Simulation summary

compound & space group & case & theory & result & lab value \\
\hline
C6F15P & R-3 & at 3 GPa & HSE06+D3 & V/N 11 A^3/atom & C6F15P (R-3) at ambient pressure: volume 12.85 Å³/atom (100 K, diffraction) \\
Mn3Sn2 & Pnma & -2.25% biaxial strain in the (001) plane, other dimensions held & PBEsol & near-Fermi-level density of states (DOS, window half-width ≈ 0.4 eV) 0.985 states/eV per atom; spin polarization ratio near the Fermi energy 4.25 %; maximum atom-resolved spin moment 2.205 Bohr magnetons; E$_{strained}$ − E$_{unstrained}$ 15.79 meV/atom; mean biaxial stress (tension positive) -7.466 GPa & unstrained Mn3Sn2 (Pnma): ordered moment 2.3 μB (powder, for Mn, neutron diffraction at low temperature) \\
titanium tin tantalum sulfide (TiSnTaS$_6$) & P3m1, no. 156 & -1% [11$\bar{2}$0] uniaxial strain & r2SCAN+D3(BJ) & lattice parameter along the a axis 3.479 angstrom; lattice constant c 17.60 angstrom; calculated density 4.892 g/cm³; average nearest-neighbour interatomic distance 2.475 angstrom; d$_{min}$(Ti–first shell) 2.428 angstrom; distance from titanium to the furthest atom in its first coordination sphere 2.442 angstrom & - \\
intermetallic CoNi$_4$Al$_5$ & P3m1, no. 156 & at 2 gigapascals & r2SCAN+rVV10 & near-Fermi-level density of states (DOS, window half-width ≈ 0.2 eV) 0.568 states/eV per atom; spin polarization ratio near the Fermi energy -26.38 %; maximum atom-resolved spin moment 1.542 Bohr magnetons & - \\